DFT results

Compound & Space group & Case & Theory & Remark & Result & measured \\
\hline
Li$_6$CdIn$_5$ & P3m1 & -2.4% (0001) biaxial strain & MACE-MPA-0 (machine-learned potential) & - & mean atomic volume 19.1 Å3/atom & - \\
PbPS3 & P21/c & - & PBEsol & - & mean atomic volume 22.7 Å3/atom & - \\
Cu$_4$InGa$_3$O$_8$ & P$\bar{3}$m1 & - & PBE & - & lattice parameter a 3.103 angstrom; unit cell dimension c 23.28 angstrom; ρ 6.040 g/cm3; mean NN distance 1.918 angstrom; distance from copper to the closest atom in its first coordination shell 1.863 angstrom; longest Cu bond length in the first coordination shell 1.868 angstrom & - \\
VMn$_2$Hf & Fm$\bar{3}$m & - & PBEsol & - & θ$_D$ from elastic constants 376.4 K & - \\
Cu$_2$CoAl & P$\bar{3}$m1 & [0001] axis strained uniaxially by +0.75% & PET-OMat-S (machine-learned potential) & - & mean atomic volume 12.4 Å3/atom & - \\
CaF2-type CoSi$_2$ & - & - & r²SCAN & - & mean atomic volume 12.5 Å3/atom & volume 12.87 Å³/atom (diffraction) \\
TiMoN2O2 & C2/m & -1% biaxial strain in the (010) plane & PET-OMat-S (machine-learned potential) & - & strain-induced change in total energy 2.254 meV atom⁻¹; mean biaxial stress (tension positive) -2.940 GPa & - \\
Cs2LiAsBr6 & P4/mmm & - & PBEsol+SOC & doubtful & DOS within ~0.2 eV of E$_F$ 0.166 states/eV per atom & - \\
HfSnS$_4$ & P$\bar{3}$m1 & constrained to the HfSnSe$_4$ lattice & PBE+D3(BJ) & - & Hill shear modulus 15.92 GPa; VRH-averaged elastic modulus E 35.91 GPa; stiffness matrix element C11 98.92 GPa; stiffness matrix element C12 14.99 GPa; stiffness matrix element C13 -1.20 GPa & - \\
Ga2Al3As4Sb & R3m & +3.6% biaxial strain in the (10-10) plane & GFN1-xTB (tight binding) & - & strain-induced change in total energy 18.60 meV atom⁻¹; mean biaxial stress (tension positive) 3.461 GPa & - \\
Mg$_2$SSe & R$\bar{3}$m & -2.4% (11$\bar{2}$0) biaxial strain & PBEsol & - & electron effective mass m* 0.32 m_0 & - \\
YInGa$_2$O$_6$ & Cm & - & SevenNet-l3i5 (machine-learned potential) & without LO-TO splitting & highest Γ-point phonon frequency 652 1/cm & - \\
TaNbC$_2$ & C2/m & C2/m ordering & PET-MAD-S 1.6 (machine-learned potential) & - & bulk modulus K 240 GPa & - \\
Gd$_5$Pd$_2$Cd & I4/mcm & - & PBE+U & - & largest local spin magnetic moment μ$_{spin}$ 7.070 μ_B & - \\
B2 CoFe & - & - & LDA & - & net spin moment 2.13 μ_B/atom & saturation moment per atom 2.42 μB (magnetization) \\
Pt$_2$S$_3$Se & P3m1 & - & HSE06@PBE & - & calculated minimum vertical band gap 1.502 eV & - \\
hexagonal CdSe & - & - & PBEsol & - & ρ 5.627 g/cm3; mean NN distance 2.636 angstrom; lattice parameter a 4.307 angstrom; unit cell dimension c 7.030 angstrom; avg. NN distance at the Cd site (4 neighbors) 2.637 angstrom & density 5.66 g/cm³, a = 4.298, c = 7.002 Å (wurtzite, 298 K, X-ray diffraction) \\
TaWMoP$_3$ & R3 & - & r²SCAN & doubtful: it includes the strain energy of another functional's geometry & enthalpy of formation -0.69 eV atom⁻¹ & - \\
ScInN$_2$ & P4/mmm & [110] axis strained uniaxially by -0.5% & PBEsol & - & lowest optical phonon frequency at Γ (imaginary shown as negative) 148.9 1/cm & - \\
Ta2TiVC4 & C2/m & +1.2% uniaxial strain along [010] & optB86b-vdW & - & calculated E$_g$ 0.00 eV & - \\
CdBeSSe & P3m1 & - & MACE-MPA-0 (machine-learned potential) & - & lowest optical phonon frequency at Γ (imaginary shown as negative) 90.27 1/cm & - \\
LiVS2 & P-3m1 & - & PBEsol & doubtful & mean atomic volume 14.2 Å3/atom & volume 15.19 Å³/atom (diffraction) \\
SnSb$_2$S$_2$Te$_2$ & - & 2D sheet & PET-OMAD-S (machine-learned potential) & without LO-TO splitting & highest Γ-point phonon frequency 236 1/cm & - \\
Mn$_2$PAs & Pmn2$_1$ & -1.5% (001) biaxial strain & PBE & - & net spin moment 0.73 μ_B/atom & - \\
4H-SiC & - & +1% (0001) biaxial strain & Tersoff (force field) & without LO-TO splitting & highest Γ-point phonon frequency 981 1/cm & unstrained SiC (3-layer polytype, F-43m): highest zone-centre phonon 795 cm⁻¹ (Raman) \\
FeCo3PtNi3 & P-4m2 & +0.8% uniaxial strain along [001] & PBE & - & net spin moment 1.24 μ_B/atom & - \\
TiTaNbNi$_9$ & P4mm & - & PBE & - & mean atomic volume 12.3 Å3/atom & - \\
CdZn$_3$S$_3$Se & Cm & +0.8% (001) biaxial strain & r²SCAN & - & strain-induced change in total energy 0.867 meV atom⁻¹; mean biaxial stress (tension positive) 0.789 GPa & - \\
InGaSeTe & - & 2D sheet & PBE0@PBE & - & calculated E$_g$ 1.79 eV & - \\
CsBrF & I4/mmm & - & LDA & - & calculated E$_g$ 2.50 eV & - \\
Zr$_3$Cd & Pm$\bar{3}$m & constrained to the Zr$_3$Al lattice & PBEsol+SOC & - & DOS within ~0.2 eV of E$_F$ 0.897 states/eV per atom; mean Fermi speed 2.978 10⁵ m/s & - \\
IrPb & R$\bar{3}$m & - & PET-OMAD-S (machine-learned potential) & - & lowest optical phonon frequency at Γ (imaginary shown as negative) 101.0 1/cm & - \\